Computed values

According to r2SCAN meta-GGA, cubic inverse perovskite Ca₃GeO ((001)-plane biaxial strain: +1%) (remark: doubtful) has a median optical excitation energy of 2.335 eV. According to MS-B86bl, SrMoPO₂ in P4/mmm, #123 (at p = 8 GPa) has an average volume per atom of 15.1 Å3/atom. According to HSE06 hybrid DFT, Ba2CoOsO6 in P4/mmm (P4/mmm order with 67% unlike pairs) has a calculated E_gap of 0.00 eV. At the HSE06 hybrid DFT level, cubic hafnium(IV) nitride in I4̄3d, #220 ((110)-plane biaxial strain: +1.5%) shows an average volume per atom of 10.9 Å3/atom. As measured, unstrained Hf3N4 (I-43d) has a volume of 10.75 Å³/atom (diffraction). At the SevenNet-0 (machine-learned potential) level, Rb2AgNiF6 in Fm-3m shows an average volume per atom of 15.7 Å3/atom. At the r2SCAN meta-GGA level, Co4PtPd2Ni3 in P4mm shows a calculated E_gap of 0.00 eV. According to r2SCAN meta-GGA, InAl₅P₃Sb₃ in P3m1, #156 ((0001)-plane biaxial strain: -1.6%) has a unit-cell parameter a of 4.083 Å, a c lattice constant of 20.75 Å, a crystal density of 3.924 g/cm^3, a mean nearest-neighbour (NN) spacing of 2.472 Å, a minimum first-shell coordination distance d_min of In of 2.544 Å and a maximum first-shell bond length around indium of 2.699 Å. According to DFT-LDA, Ga₂NAs in R3m, #160 ((0001)-plane biaxial strain: +0.8%) has an electronic DOS in a window of about ±0.2 eV centered on the Fermi energy of 0.125 states/eV per atom, a strain energy Es of 1.358 meV/atom and a mean in-plane stress (negative in compression) of 1.577 GPa. According to SOGGA, MgFeCl6 in R-3 (spins alternating (10-11) planes) has an electronic DOS in a window of about ±0.4 eV centered on the Fermi energy of 0.503 states/eV per atom and a maximum local spin moment of 1.661 μB. According to r2SCAN meta-GGA, Hf₆Sn₂As in P6̄2m, #189 has an average volume per atom of 21.0 Å3/atom. According to r2SCAN0, BaSn2Te3 in P-3m1 (P3m1 order with 33% unlike pairs) has a calculated E_gap of 1.71 eV. At the TASK level, Pb₈Se₅STe₂ in F222, #22 shows a calculated smallest direct gap of 1.271 eV. At the WC level, Li₂MgNi₃H₉ in P3̄m1, #164 shows an electronic DOS in a window of about ±0.4 eV centered on the Fermi energy of 0.135 states/eV per atom. At the r2SCAN+rVV10 level, CuGe₄Se₃Te₂ in I4mm, #107 (at p = 4 GPa) shows an electronic DOS in a window of about ±0.2 eV centered on the Fermi energy of 0.334 states/eV per atom. At the DFT-LDA level, FeAu4PdSb in P4/mmm (remark: not the ground state) shows a net magnetization of 0.00 μ_B/atom. At the MVS level, Mn₂Co₄SiGe in P4/mmm, #123 shows a net magnetization of 1.28 μ_B/atom. At the HSE06+D3(BJ) level, HfTi2S4Se2 in P-3m1 (on the lattice of HfZr2S4Se2) shows an E_onset (α = 10 μm⁻¹) of 1.215 eV, a reflectance at 589 nm of 35.02 %, a n(589 nm) of 3.565, an optical extinction coefficient at a wavelength of 589 nm of 1.051, a n(193 nm) of 1.836 and an optical extinction coefficient at a wavelength of 193 nm of 1.375. At the optPBE-vdW level, Np₂Rh₂Sn in P4/mbm, #127 shows a maximum local spin moment of 3.475 μB. At the PET-OMat-S (machine-learned potential) level, Ta₃NbN₄ in Imm2, #44 ((010)-plane biaxial strain: -0.5%) shows an average volume per atom of 10.9 Å3/atom. According to mBEEF, NbRu₂Al₆ in Fmmm, #69 (remark: doubtful) has a heat of formation of -0.50 eV atom⁻¹. According to DFT-LDA, Mg₂PdAl in P4/mmm, #123 has an electronic DOS in a window of about ±0.2 eV centered on the Fermi energy of 0.350 states/eV per atom and an avg. Fermi velocity vF of 9.129 10⁵ m/s. At the DFT (PBEsol) level, Ga₅AlP₂As₄ in Pmm2, #25 (+5.4% [010]/[001] shear strain) shows a hole effective mass mh* harmonically averaged over directions of 0.150 m0, a strain energy Es of 11.38 meV/atom and a shear stress of 3.090 GPa. According to DFT-LDA, MgZnS₂ in P3m1, #156 has a calculated E_gap of 2.57 eV. At the HSE06 hybrid DFT level, B2Al2NP3 in P3m1 shows a calculated E_gap of 0.50 eV. According to PET-OMat-S+D3(BJ) (machine-learned potential), Hf₃Br₂Cl₄ in P3m1, #156 ((0001)-plane biaxial strain: -1.5%) has an average volume per atom of 21.6 Å3/atom. At the DFT-LDA level, C₂Cl₄N₃P in Cmcm, #63 (remark: doubtful: it includes the strain energy of another functional's geometry) shows a heat of formation of -0.40 eV atom⁻¹. At the MACE-MPA-0 (machine-learned potential) level, Ta₈Ru₃Cu₅ in P4mm, #99 shows an average volume per atom of 15.4 Å3/atom. According to optB86b-vdW, Ag₂Cu₇ in Immm, #71 has an electronic DOS in a window of about ±0.2 eV centered on the Fermi energy of 0.268 states/eV per atom. At the HSE06 hybrid DFT level, La₂Pd₄As₃Sb in P4̄m2, #115 shows a calculated E_gap of 0.00 eV. According to r2SCAN+rVV10, MgZn2Cl6 in C2/m (-2.25% biaxial strain in the (001) plane, other dimensions held) (remark: doubtful) has an effective mass of electrons of 0.79 m0. According to r2SCAN meta-GGA, Pt₂RhCo₄Ni in P4/mmm, #123 has a heat of formation of -0.08 eV atom⁻¹. At the DFT (PBEsol) level, orthorhombic zinc germanium nitride (ε_[100] = +0.75%, uniaxial) shows a hole effective mass mh* harmonically averaged over directions of 0.503 m0, a strain energy Es of 0.442 meV/atom and an applied uniaxial stress (σ > 0 for tension) of 1.967 GPa.